Computed values

* SnSiO4 [P-421m], (100) surface, 4.5 Å film: PBEsol ionization potential 7.98 eV
* Ge1 S2 Sb2 Te2 [R3m, No. 160], nanosheet, 1 layer: r2SCAN+rVV10 (remark: doubtful) ionization potential 5.27 eV
* GeSiO4 [P-421m], (100) surface, 4.3 Å film: PBEsol+D3 ionization potential 8.68 eV
* Al2 As4 Ga3 P1 [R3m, No. 160], (11-20) surface, 4.0 Å film: PBE ionization potential 5.45 eV
* Mg5 O6 Zn1 [C2/m, No. 12], (100) surface, 12.8 Å film: PBE ionization potential 5.08 eV
* Hg1 Se2 Zn1 [P3m1, No. 156], (11-20) surface, 8.3 Å film: HSE06 ionization potential 6.18 eV
* InGa2N3 [Cmc21], (100) surface, 14.9 Å film: PBEsol ionization potential 6.11 eV
* Bi2 In1 Sb1 Te6, nanosheet: PBE0@PBE (remark: doubtful) ionization potential 5.68 eV
* Ge1 Se2 Sn1 [Pmc2<sub>1</sub>, No. 26], nanosheet, 1 layer: rev-vdW-DF2 (remark: doubtful) ionization potential 4.48 eV
* Li1 Nb1 O2 [P6<sub>3</sub>/mmc, No. 194], (11-20) surface, 4.3 Å film: r2SCAN ionization potential 2.97 eV
* orthorhombic GeSe, nanosheet, 1 layer: PBE ionization potential 4.46 eV [observed: GeSe (orthorhombic (GeS-type, Pnma)): ionisation energy = 5.47 eV (photoemission)]
* Ga2S3 [Imm2], (100) surface, 9.1 Å film: LDA ionization potential 6.17 eV
* c-Si, (110) surface, 9.6 Å film, hydrogen-capped: rev-vdW-DF2 ionization potential 4.89 eV
* LiI [Fm-3m], (001) surface, 5.9 Å film: LAK ionization potential 6.40 eV [observed: LiI (Fm-3m): ionisation energy = 7.3 eV (photoemission threshold)]
* Cd1 Mg1 Te2 [P3m1, No. 156], (11-20) surface, 9.1 Å film: PBEsol ionization potential 5.67 eV
* I1 In1 [Cmcm, No. 63], (100) surface, 9.5 Å film: r2SCAN ionization potential 5.41 eV